compound & space group & method & result & experiment \\
\hline
rhombohedral ordered In0.5Ga0.5BO3 & R-3, No. 148 & r2SCAN+rVV10 & calculated min. direct gap 4.50 eV & - \\
monoclinic ThTeClF & P2_1/m, No. 11 & r2SCAN+D4 & calculated min. direct gap 1.77 eV & - \\
tetragonal RhAsO4 & I4_1md, No. 109 & HSE06 & calculated min. direct gap 1.81 eV & - \\
trigonal BaZn2F6 & P-31m, No. 162 & r2SCAN & calculated min. direct gap 5.55 eV & - \\
PbSi2O6 & P42/mnm & HSE06 & calculated min. direct gap 3.19 eV & - \\
cubic AgAl5S8 & F-43m, No. 216 & HSE06 & calculated min. direct gap 2.43 eV & - \\
cubic beryllium aluminate & Fd-3m, No. 227 & HSE06 & calculated min. direct gap 8.64 eV & BeAl2O4 (Pnma): band gap = 9.0 eV (single crystal, 300 K, estimate from VUV reflection and luminescence excitation spectra) \\
monoclinic Be2Al3As3I4 & C2, No. 5 & HSE06+D3 & calculated min. direct gap 2.54 eV; volumetric mass density 4.39 g cm⁻³; E_hull (compound itself excluded from the hull) 32 meV atom⁻¹ & - \\
orthorhombic SrCaSi & Pnma, No. 62 & HSE06 & calculated min. direct gap 0.86 eV & - \\
Sr6Ni4Ga2O17 & C2 & r2SCAN+U & calculated min. direct gap 1.94 eV & - \\
trigonal TlScSe2 & P-3m1, No. 164 & r2SCAN+rVV10 & calculated min. direct gap 1.56 eV & - \\
tetragonal ordered CdIn0.75Ga1.25S4 & P-4, No. 81 & HSE06 & calculated min. direct gap 2.94 eV & - \\
tetragonal KTl2InCl4 & I4/mmm, No. 139 & HSE06 & calculated min. direct gap 1.99 eV & - \\
monoclinic sodium tetrasilicate & C2, No. 5 & r2SCAN+rVV10 & calculated min. direct gap 5.23 eV & - \\
tetragonal LiTlF4 & I4_1/a, No. 88 & HSE06 & calculated min. direct gap 5.02 eV & - \\
CuScTe2 & I-42d & HSE06 & calculated min. direct gap 2.00 eV & - \\
Na2LiAlF6 & P21/c & r2SCAN & calculated min. direct gap 8.56 eV & - \\
monoclinic BiTiO3Br & C2/m, No. 12 & HSE06 & calculated min. direct gap 3.52 eV & - \\
NbSBr & I-4m2 & HSE06 & calculated min. direct gap 0.74 eV & - \\
rock-salt magnesium sulfide & - & HSE06 & calculated min. direct gap 4.89 eV & - \\
Cu2MgGeO4 & C2/c & HSE06 & calculated min. direct gap 2.70 eV & - \\
LuYTe3 & R-3 & HSE06 & calculated min. direct gap 1.84 eV & - \\
cubic KTlSiF6 & F-43m, No. 216 & HSE06 & calculated min. direct gap 7.18 eV & - \\
tetragonal CdIn2Te2O10 & P4_2/mnm, No. 136 & HSE06+D3 & calculated min. direct gap 2.41 eV; volumetric mass density 6.88 g cm⁻³; E_hull (compound itself excluded from the hull) 54 meV atom⁻¹ & - \\
monoclinic KTlCO3 & C2/c, No. 15 & HSE06 & calculated min. direct gap 4.66 eV & - \\
orthorhombic Ra2ThO4 & Pbam, No. 55 & r2SCAN & calculated min. direct gap 3.41 eV & - \\
tetragonal LiTcO2F4 & P-42_1m, No. 113 & r2SCAN+rVV10 & calculated min. direct gap 3.00 eV & - \\
monoclinic TlBi(PO4)2 & Pm, No. 6 & HSE06 & calculated min. direct gap 2.80 eV & - \\
KBaAs & F-43m & r2SCAN & calculated min. direct gap 1.57 eV & - \\
MgAl2S4 & C2221 & PBEsol & calculated min. direct gap 3.22 eV & MgAl2S4 (Pnma): band gap = 4.14 eV (single crystal, 300 K, optical energy gap) \\
tetragonal SrZnCl4 & I4_1/a, No. 88 & r2SCAN+rVV10 & calculated min. direct gap 5.21 eV & - \\
orthorhombic gallium oxychloride & Pmmn, No. 59 & HSE06 & calculated min. direct gap 5.55 eV & - \\